| Compound | Symmetry | System | Theory | Volume [Å³ per atom] | measured |
|---|---|---|---|---|---|
| LuNbAl₄ | No. 216 | - | r²SCANh | 17.2 | - |
| lanthanum copper oxysulfide | No. 67 | - | DFT-PBEsol | 17.6 | LaCuOS (P4/nmm): volume = 17.00 Å³/atom (diffraction) |
| WZ indium phosphide | - | ε_[11-20] = -0.8%, uniaxial | DFT-HSE06 | 25.6 | unstrained InP (F-43m): volume = 25.27 Å³/atom (diffraction) |
| ordered HgS₀.₈Se₀.₂ | No. 139 | - | DFT-r2SCAN | 21.7 | - |